Pb2ZrSnO6 (R3m) by LDA → lattice constant a 5.775 Å, lattice constant c 14.35 Å, density 8.656 g/cm³, mean distance to the nearest neighbour 2.104 Å, shortest distance from Pb to its first shell of neighbours 2.428 Å, longest distance from Pb to its first shell of neighbours 2.465 Å
Ga2AlN3 (P3m1) by HSEsol → calculated smallest direct gap 3.618 eV [expt.: Ga2AlN3 (alloy, P63mc): band gap = 4.09 eV (film, photoluminescence peak)]
Mg4Zn3O7 (Cm), +3% uniaxial strain along [001], other dimensions held by rigid-ion Morse (force field) → energy relative to the unstrained cell 8.265 meV/atom, uniaxial stress, positive in tension 9.356 GPa
hexagonal Mn3Ge (P6_3/mmc) by PBE → net moment 1.21 μB per atom [expt.: Mn3Ge (D0_22, I4/mmm): saturation moment per atom = 0.23 μB (298 K, composition Mn3.4Ge)]
trigonal InGaAlAs3 (P3m1), -4.5% (0001) biaxial strain, out-of-plane dimension fixed by B3LYP → calculated band gap 1.26 eV
trigonal PtSSe (P3m1), -1% [1-100] uniaxial strain by optB88-vdW → density of states within about 0.4 eV of the Fermi level 0.203 states/eV per atom
orthorhombic Si2GeO6 (C222), -1% (001) biaxial strain by HSE06@PBE → calculated smallest direct gap 6.744 eV
monoclinic CoAl4 (C2/m), at a pressure of 10 GPa by MACE-MPA-0 (machine-learned potential) → volume 13.3 Å³ per atom
trigonal Sc2InGaN4 (P3m1), P3m1-type order, 30% pairs of dissimilar atoms by PET-OMat-S (machine-learned potential) → energy relative to the P3m1 order with 40% unlike pairs -1.720 meV/atom
CaF2-type CoSi2, at a pressure of 3 GPa by PBE → density of states within about 0.2 eV of the Fermi level 0.344 states/eV per atom, mean Fermi velocity 7.471 10⁵ m/s
wurtzite MgTe (P6_3mc) by HSE06 → calculated band gap 3.14 eV [expt.: band gap = 3.49 eV (β, wurtzite, direct)]
hexagonal Fe2Si (P6_3/mmc) by BLYP → net moment 1.04 μB per atom
monoclinic Cu7AuIn4 (P2/m) by r²SCAN+rVV10 (remark: doubtful: it includes the strain energy of another functional's geometry) → energy of formation 0.01 eV per atom
LaIn6 (P4/nbm), +3% uniaxial strain along [100], other dimensions held by PBEsol (remark: doubtful) → energy relative to the unstrained cell 6.575 meV/atom
monoclinic ordered Mg0.375Zn0.625O (Pm), +2% [001] uniaxial strain, lateral dimensions fixed by LDA → mean distance to the nearest neighbour 1.961 Å, shortest distance from O to its first shell of neighbours 1.951 Å, longest distance from O to its first shell of neighbours 1.984 Å
monoclinic AgS (C2/c), -0.8% (001) biaxial strain by PBEsol → longest distance from S to its first shell of neighbours 2.514 Å, strain normal to the (001) plane 0.948 %